Q: What does DFT-HSE06 give for CsAs4N3O6 (space group P6/mmm) (strained +3.6% in shear between [1-100] and [11-20])?
A: The electron effective mass m* is 0.44 m₀.

Task: estimate the r2SCAN+rVV10 result for CH3GeNO (space group Pnma).
Answer: V/N 12.3 Å³ per atom

Q: What does OFR2 give for CuSi (space group P63/mmc)?
A: The V/N is 16.6 Å³ per atom.

Q: What does PBE+U give for Na4Cr3NiO8 (space group P2/m)?
A: The maximum site-projected spin moment is 2.960 μB.

Q: What does DFT-PBEsol give for AlN (strained +1.12% in shear between [11-20] and [1-100])?
A: The reciprocal of the direction-averaged inverse hole effective mass is 0.677 m₀, the E_strained − E_unstrained is 0.486 meV atom⁻¹ and the shearing stress is 1.338 GPa.

Task: estimate the DFT-PBEsol result for TaRuFeTl (space group F-43m).
Answer: average DOS within approximately ±0.2 eV of the Fermi level 0.304 states/eV per atom, Fermi velocity averaged over the Fermi surface 2.234 10⁵ m/s, shear modulus (VRH average) 87.83 GPa, Young's modulus (Voigt–Reuss–Hill average) 233.4 GPa, elastic tensor component C11 322.0 GPa and elastic tensor component C12 180.3 GPa

Task: estimate the HSE06+D3(BJ) result for C7H8O2Te (space group P-1) (under 1 GPa).
Answer: calculated energy gap 2.66 eV

Task: estimate the vdW-DF2 result for Pd5AuSn3 (space group P63/mcm) (at 2.5 GPa).
Answer: average DOS within approximately ±0.4 eV of the Fermi level 0.460 states/eV per atom

Q: What does rev-vdW-DF2 give for Se2I (space group C2/m)?
A: The shear modulus (VRH average) is 8.07 GPa, the Young's modulus (Voigt–Reuss–Hill average) is 21.43 GPa and the Poisson's ratio from the Hill-averaged bulk and shear moduli is 0.328.

Q: What does DFT-HSE06 give for hexagonal CdSe (-1.2% uniaxial deformation along [1-100])?
A: The electron effective mass m* is 0.11 m₀.
Experiment gives unstrained CdSe (wurtzite, P63mc) an electron mass of 0.13 m_e (300 K).

Q: What does PET-OMAD-S (machine-learned potential) give for PbSnO3 (space group R-3) (under 6 GPa)?
A: The V/N is 14.6 Å³ per atom.
In experiments on PbSnO3 (Fd-3m) at ambient pressure, the volume is 15.39 Å³/atom (diffraction).

Q: What does MACE-MPA-0 (machine-learned potential) give for Sr3Lu4O9 (space group R3)?
A: The V/N is 15.5 Å³ per atom.